{"compound": "H₂NNa", "space_group": "C2", "method": "MACE-MPA-0 (machine-learned potential)", "ΔHf [eV atom⁻¹]": -0.43, "experimental value": "H2NNa (Fddd): formation enthalpy -28.4 kcal/mol (298 K)"}
{"compound": "Ag2ZnSnS4", "space_group": "I-42m", "system": "+0.5% biaxial strain in the (001) plane", "method": "hybrid DFT (HSE06)", "remark": "without LO-TO splitting", "top zone-centre optical mode [1/cm]": 342}
{"compound": "Cu₂GeS₂Se", "space_group": "Imm2", "system": "ε_biax = -0.5% in the (001) plane", "method": "WC", "density of states N(E) averaged over approximately EF ± 0.2 eV [states/eV per atom]": 0.060}
{"compound": "Ta-Pd-In compound TaPd₂In", "space_group": "P4/mmm", "method": "hybrid DFT (HSE06)", "lowest zone-centre optic mode frequency (negative when imaginary) [1/cm]": 98.58}
{"compound": "In₂Ga₅P₇ (indium gallium phosphide)", "space_group": "I4̄m2", "method": "DFT (r2SCAN)", "volume per atom [Å3/atom]": 21.7}
{"compound": "Hf-Ru-In compound Hf₃RuIn₂", "space_group": "P4/mmm", "method": "PET-OMAD-S (machine-learned potential)", "c44 [GPa]": 51.95, "VRH Poisson's ratio": 0.333, "isotropic aggregate VP [km s⁻¹]": 3.717, "shear sound speed (polycrystalline) [km s⁻¹]": 1.860, "θD from the mean sound velocity [K]": 230.0}
{"compound": "ZrTeHI", "space_group": "R3m", "method": "rVV10", "Hill-averaged shear modulus GH [GPa]": 21.71, "VRH Young's modulus [GPa]": 54.68, "c11 [GPa]": 112.5, "c12 [GPa]": 31.88, "c13 [GPa]": 11.72}
{"compound": "In₅N₄Sb", "space_group": "R3m", "method": "DFT-PBEsol", "density of states N(E) averaged over approximately EF ± 0.2 eV [states/eV per atom]": 0.144}
{"compound": "scheelite-type CaMoO₄", "space_group": "I4₁/a", "system": "ε_biax = +1% in the (110) plane", "method": "DFT (r2SCAN)", "lowest zone-centre optic mode frequency (negative when imaginary) [1/cm]": 111.4}
{"compound": "LaLuFe₂O₆ (lanthanum lutetium iron oxide)", "space_group": "R32", "method": "DFT (r2SCAN)", "remark": "doubtful: the cell and its end members may not have kept one structure", "alloy formation enthalpy from the R3̄c parent compounds LaFeO₃ and LuFeO₃ [meV per atom]": 14.44}
{"compound": "SrCa₅Se₆ (strontium calcium selenide)", "space_group": "C2/m", "method": "DFT-PBEsol", "hole effective mass mh* harmonically averaged over directions [m_e]": 0.380, "Hill-averaged shear modulus GH [GPa]": 33.50, "VRH Young's modulus [GPa]": 82.39, "VRH Poisson's ratio": 0.230, "isotropic aggregate VP [km s⁻¹]": 4.853}
{"compound": "Ni₆SnSb (nickel tin antimonide)", "space_group": "P6̄m2", "method": "PET-OMat-S (machine-learned potential)", "bulk modulus B0 [GPa]": 168}
{"compound": "Ag₃AuGa₂La₂Mg₂", "space_group": "C2", "method": "DFT (r2SCAN)", "crystallographic density Dx [g cm⁻³]": 7.358, "⟨dNN⟩ [Å]": 2.806, "lattice constant a [Å]": 6.022, "b [Å]": 12.29, "unit-cell parameter c [Å]": 6.042, "cell angle beta (conventional cell) [°]": 95.28}
{"compound": "TiW2MoS2Se6", "space_group": "Pmm2", "method": "HSE06+D3(BJ)", "calculated bandgap [eV]": 0.00}
{"compound": "Ta-Ir compound TaIr", "space_group": "Cmmm", "method": "DFT-PBEsol", "crystallographic density Dx [g cm⁻³]": 19.68, "⟨dNN⟩ [Å]": 2.746, "lattice constant a [Å]": 6.609, "b [Å]": 6.698, "unit-cell parameter c [Å]": 2.845, "average distance from the Ta site to its 11 nearest neighbors [Å]": 2.791}
{"compound": "Cu2CrS4", "space_group": "P-42m", "system": "-2% biaxial strain in the (001) plane", "method": "r²SCAN+rVV10", "energy relative to the unstrained structure [meV per atom]": 6.873, "direction-averaged in-plane stress σip (positive for tension) [GPa]": -2.862}
{"compound": "BaPbSn₂F₈ (barium lead tin fluoride)", "space_group": "Imm2", "method": "hybrid DFT (HSE06)", "ΔHf [eV atom⁻¹]": -2.71}
{"compound": "Ti-Ni compound Ti₃Ni", "space_group": "P4/mmm", "method": "rMS-RPBEl", "volume per atom [Å3/atom]": 15.3}
{"compound": "MgZnO₂ (magnesium zinc oxide)", "space_group": "P4̄m2", "system": "-2% uniaxial deformation along [001]", "method": "BLYP", "energy relative to the unstrained structure [meV per atom]": 0.788, "tension-positive uniaxial stress [GPa]": -0.904}
{"compound": "Cs2Cd3Zr2S8", "space_group": "P-1", "method": "r²SCAN+rVV10", "volume per atom [Å3/atom]": 28.6}
{"compound": "Mg2ZnCdSe4", "space_group": "Cm", "method": "DFT (r2SCAN)", "lowest zone-centre optic mode frequency (negative when imaginary) [1/cm]": 45.09, "average electronic part of the relative permittivity": 5.203, "n∞ (orientational average)": 2.281}
{"compound": "Br₃ClCsOV", "space_group": "P1", "method": "r²SCAN+rVV10", "remark": "without LO-TO splitting", "top zone-centre optical mode [1/cm]": 1057}
{"compound": "wurtzite InP", "space_group": "P63mc", "system": "+0.75% uniaxial strain along [1-100]", "method": "hybrid DFT (HSE06)", "calculated bandgap [eV]": 1.44, "experimental value": "InP (P63mc): band gap 1.42 eV (nanostructure, 300 K, photoluminescence)"}
{"compound": "SbOBr", "space_group": "P4/nmm", "method": "rev-vdW-DF2", "ΔHf [eV atom⁻¹]": -1.26}